First-principles data

Within HSE06, the (11-20) surface plane of Ba2AuCuAs2 [P-6m2, No. 187] (thickness t = 11.0 Å) is found to have a computed bandgap energy of 0.5 eV.

MgZnVO4 [Imma, No. 74] was studied in HSE06, where its maximum atom-resolved spin moment equals 0.955 μ_B.

Hg substituting for Ag (HgAg) in AgGaSSe [I2_12_12_1, No. 24] (substitution level 1/10) was studied in HSE06, where its computed largest E_g near the Fermi energy equals 1.461 eV and its computed electronic gap between occupied and empty levels equals 0.000 eV. Measurements on AgGaSSe (alloy, I-42d) find a band gap of 2.33 eV (nanostructure, UV-vis absorption edge extrapolation).

Within r²SCAN, V7SiAl4C4 [C2/m, No. 12] (near pair) is found to have a DOS within ~0.4 eV of E_F of 0.508 states/eV per atom and a pair binding energy (negative = bound) of -0.067 eV.

Within BEEF-vdW, the (110) surface of Ca2PtPd [Fm-3m] (9.7 Å film) is found to have a computed bandgap energy of 0.0 eV.

Ti4CoIr3Ge4 [Pm, No. 6] was studied in GGA-PBEsol, where its DOS within ~0.4 eV of E_F equals 0.707 states/eV per atom and its formation energy referenced to the Pnma phases of TiIrGe and TiCoGe equals 4.610 meV/atom.

CaY8 [I4/mmm, No. 139] was studied in GGA-PBEsol, where its atomic volume equals 32 Å3/atom.

A neutral vacancy on the Ag sublattice (VAg) (next to 7 Ag and 6 Cu) in Ag5Cu6Al [Cm, No. 8] (36-atom cell, μ_i = μ_i(pure element)) was studied in PET-OMAD-S (machine-learned potential), where its defect formation energy equals 1.3 eV.

Within LDA, CaNi3Cu2 [Cmmm, No. 65] is found to have a DOS within ~0.4 eV of E_F of 1.011 states/eV per atom.

Within r²SCAN, Ba3In2As4 [C2/m, No. 12] is found to have an atomic volume of 32 Å3/atom.

Within HSE06, CaMg2Cu2 [I4/mmm, No. 139] is found to have a DOS within ~0.4 eV of E_F of 0.385 states/eV per atom.

Within HISS, a (010) surface slab of Zr2O (roughly 8 Å in thickness, outermost Zr sites occupied by Ti) is found to have a magnetization M of 0.5 μB/atom.